Crystal	Space group	Case	Method	Result	expt.
B$_7$NP$_6$	I$\bar{4}$m2, No. 119	-	GW (G0W0 from PBEsol)	calculated lowest direct bandgap 1.120 eV	-
AlBP$_2$	P$\bar{4}$m2, No. 115	-1% uniaxial strain along [110]	r2SCAN0	calculated energy band gap 2.08 eV	-
RuSi	P21/c	on the lattice of CoSi	DFT-HSE06	calculated energy band gap 0.00 eV	unstrained RuSi (P213): band gap = 0.31 eV (activated resistivity)
SiGe	P-4m2	+3% uniaxial strain along [100]	DFT-r2SCAN	volume 21.7 Å³ per atom	-
Pb$_2$SnSe$_2$Te	P$\bar{3}$m1, No. 164	+4.5% biaxial strain in the (10-10) plane	rev-vdW-DF2	volume 33.2 Å³ per atom	-
TlGaAl$_3$As$_5$ (thallium gallium aluminum arsenide)	Imm2, No. 44	-	DFT (LDA)	volume 23.6 Å³ per atom	-
CdZn2STe2	I-4m2	-	DFT-PBEsol	volume 26.6 Å³ per atom	-
AuPO$_4$	C2/c, No. 15	-	DFT-r2SCAN	volume 14.2 Å³ per atom	-